First-principles data

Calculations on CaO₃Ti (space group R3m) (with the lattice vectors of SrTiO₃) with PBE yield a computed VBM–CBM gap of 2.39 eV. When unstrained CaO3Ti (Pnma) is measured, the band gap is 3.2 eV (powder, 295 K, UV-vis absorption).
With HSE06@PBE, we obtain for SiO2 (space group P6222) a computed VBM–CBM gap of 7.45 eV. As measured, SiO2 (amorphous) has a band gap of 8.9 eV (approximate).